a Pourbaix diagram (r²SCAN+rVV10, with tabulated energies of ions and oxides) predicts that scheelite-type WPbO<sub>4</sub> (#88) has a peak dissolved plus gaseous atom fraction on an O- and H-free basis for 5 ≤ pH ≤ 9 and 0.6 ≤ E ≤ 1 V of 0.0 %, a volume ratio of oxygen-containing solid products to the parent phase at its least stable point within pH 5 to 9 and 0.6 to 1 V of 0.0, a worst-case driving force for decomposition in water (5 ≤ pH ≤ 9, 0.6 to 1 V) of 0.00 eV/atom and a log10 of maximum solubility in mol/kg over pH 5 to 9 and 0.6 to 1 V of -7.1. a Pourbaix diagram (r²SCAN, with tabulated energies of ions and oxides) predicts that Pb<sub>3</sub>O<sub>3</sub>H<sub>2</sub>I<sub>2</sub> (#12) has a peak dissolved plus gaseous atom fraction on an O- and H-free basis for 5 ≤ pH ≤ 9 and 0.6 ≤ E ≤ 1 V of 100 %, a volume ratio of oxygen-containing solid products to the parent phase at its least stable point within pH 5 to 9 and 0.6 to 1 V of 0.0, a worst-case driving force for decomposition in water (5 ≤ pH ≤ 9, 0.6 to 1 V) of 0.11 eV/atom and a log10 of maximum solubility in mol/kg over pH 5 to 9 and 0.6 to 1 V of 0.00.